With r²SCAN0, we obtain for K2GeF6 (P-3m1) an enthalpy of formation of -3.1 eV/atom. When it is measured, the formation enthalpy is -2603 kJ/mol (at 298 K, by solution calorimetry).
Calculations on CLi7Pr2 (P2/m) with DFT (r2SCAN) yield a volumetric mass density of 2.47 g/cm³, a decomposition energy (negative if stable) of 21 meV atom⁻¹ and a density of states at the Fermi level of 0.51 per eV per atom.
With r²SCAN+rVV10, we obtain for Ni2PdCl6 (P21/m) a maximum local moment m_max of 1.59 μ_B, a magnetic polarization J of 0.00 T and a lowest energy among non-FM spin configurations, referenced to FM of -5 meV per magnetic atom.
With DFT (r2SCAN), we obtain for Fe9Ge3O16 (C2) a magnetic moment per atom of 1.0 Bohr magnetons per atom.
Calculations on BaGe2Pd2 (I4/mmm) with DFT (r2SCAN) yield a volumetric mass density of 7.38 g/cm³, a cohesive energy of the solid of 4.29 eV/atom and a density of states at the Fermi level of 0.547 per eV per atom.
With DFT (r2SCAN), we obtain for LiNaO6Os2 (Pc) a volumetric mass density of 8.06 g/cm³, a decomposition energy (negative if stable) of 32 meV atom⁻¹ and a cohesive energy of the solid of 5.04 eV/atom.
With PBE linear response, mean field, we obtain for LuFeCo (Imma) (transition: Curie) a linear-response mean-field estimate of the Curie point of 1253 K.
With DFT (r2SCAN), we obtain for NbSnSb (Fmmm) an enthalpy of formation of -0.2 eV/atom.
Calculations on SiTe2 (P42/nmc) with hybrid DFT (HSE06) yield a calculated smallest valence-to-conduction band separation at the same k-point of 0.90 eV.
Calculations on HfO3Sr (R-3c) with DFT (r2SCAN) yield a volume per atom of 14 Å³ per atom.
Calculations on AsOTi2 (P6_3/mmc) with DFT (PBE) yield a magnetic moment per atom of 0.0 Bohr magnetons per atom.
With DFT (PBE), we obtain for AuBaP (P6_3/mmc) a volume per atom of 26 Å³ per atom.